First-principles data

With GGA-PBEsol, we obtain for orthorhombic Be1 P2 Sr2 in Cmc2₁, no. 36 a DOS near EF (about ±0.4 eV) of 0.103 states/eV per atom.
Calculations on the point defect As_Ga in spinel ZnGa₂O₄ in Fd-3m, no. 227 (on 1 of 8 sublattice sites) with HSE yield a ΔE_sub of 4.13 eV.
With HSE, we obtain for monoclinic Ge1 Pb1 Se1 Sn2 Te3 in Pm, no. 6 a theoretical VBM–CBM gap of 0.50 eV.
With PBEsol+SOC, we obtain for the (110) face of cubic Mn1 Ti1 W2 in F-43m, no. 216 (6.5 Å thick layer) a WF of 4.76 eV.
Calculations on orthorhombic Mg1 Ni1 Sn2 in Cmmm, no. 65 with r²SCAN yield a DOS near EF (about ±0.4 eV) of 0.345 states/eV per atom.
Calculations on the (100) face of tetragonal ordered AlP₀.₄Sb₀.₆ in I-4m2, no. 119 (8.3 Å thick layer) with GGA-PBEsol yield a surface energy γ of 0.67 J m⁻².
With r2SCAN+D3(BJ), we obtain for Pd2Ga in P-1 an atomic volume of 14.4 Å³/atom. Experimentally, Pd2Ga (Pnma) has a volume of 14.43 Å³/atom (295 K, diffraction).
Calculations on the point defect V_Mg (q = 0) (site 2 of 4) in tetragonal In2 Mg9 Sn1 in P4/mmm, no. 123 (24-atom host supercell, chemical potentials taken from the elemental phases) with PET-OMAD-S (machine-learned potential) yield a formation enthalpy of 0.68 eV.
With HISS, we obtain for the point defect V_Ca (q = 0) in monoclinic As2 Ca1 O8 Sn1 in C2/m, no. 12 (supercell of 48 atoms) a theoretical energy separation between the highest filled and lowest empty states of 3.173 eV, a total spin magnetic moment of the cell of 2 Bohr magnetons and a highest spin magnetic moment among all atomic sites of 0.778 Bohr magnetons.
Calculations on the point defect V_Hf (q = 0) (site 2 of 3) in triclinic Hf3 N6 Ti2 Zr1 in P1, no. 1 (36-atom host supercell, chemical potentials taken from the elemental phases) with GGA-PBEsol yield a formation enthalpy of 2.54 eV.
Calculations on a sheet of ScAgP2Se6 in P-31c (3 layers) with r2SCAN+D3(BJ) yield an electron affinity (EA) of 4.07 eV.
Calculations on the (100) surface of CaZn2AlSi in I-4m2 (8.0 Å film) with HSE (remark: doubtful) yield a DOS near EF (about ±0.2 eV) of 0.294 states/eV per atom.
Calculations on the (101) surface of Tl2SeBr6 in I4/m (11.8 Å film) with HSE yield a surface energy γ of 0.03 J m⁻².
With PET-OMat-S (machine-learned potential), we obtain for orthorhombic Ba4 S2 Sb1 in Cmcm, no. 63 a compression modulus of 29 GPa.
Calculations on the (0001) face of hexagonal Cu3 Sn1 in P6₃/mmc, no. 194 (8.5 Å thick layer) with DFT-LDA (remark: doubtful: it includes the strain energy of another functional's geometry) yield a surface energy γ of 1.27 J m⁻².
Calculations on Zr3ScIr6In4 in Pm with r²SCAN yield a mean separation ⟨d⟩ between scandium and its 11 closest neighbors of 2.939 Å and a mean separation ⟨d⟩ between zirconium and its 11 closest neighbors of 2.979 Å.
Calculations on rhombohedral Ge4 Pd3 in R-3m, no. 166 with GGA-PBEsol yield a formation energy from the elements of -0.33 eV/atom.
With MS1, we obtain for Sr2PtCd3Al4 in P-4m2 (remark: doubtful) a DOS near EF (about ±0.4 eV) of 0.421 states/eV per atom.
Calculations on Ba substituting for Sr in SrZn2Al6 in P4/mmm (1 in 4) with r2SCAN+SOC (remark: doubtful) yield a DOS near EF (about ±0.4 eV) of 0.393 states/eV per atom.
With r2SCAN+SOC, we obtain for the (110) surface of ScZrRuIr in F-43m (6.8 Å film) a theoretical VBM–CBM gap of 0.00 eV.
Calculations on tetragonal Ca3 Cu1 N2 O1 in P4/mmm, no. 123 with HSE (remark: doubtful: it includes the strain energy of another functional's geometry) yield a formation energy from the elements of -1.15 eV/atom.
Calculations on Na6CrFeSi2C2O14 in Pm with r²SCAN (remark: not the ground state) yield a mean separation ⟨d⟩ between chromium and its 6 closest neighbors of 2.013 Å and a mean separation ⟨d⟩ between iron and its 6 closest neighbors of 2.061 Å.
Calculations on the (11-20) face of trigonal Co1 Cu3 Ni4 in P3m1, no. 156 (4.9 Å thick layer) with GGA-PBEsol yield a magnetization M of 0.55 μ_B/atom.
With r²SCAN, we obtain for the (110) surface of TiRu5Al4 in P4/mmm (8.5 Å film) a surface energy γ of 2.50 J m⁻².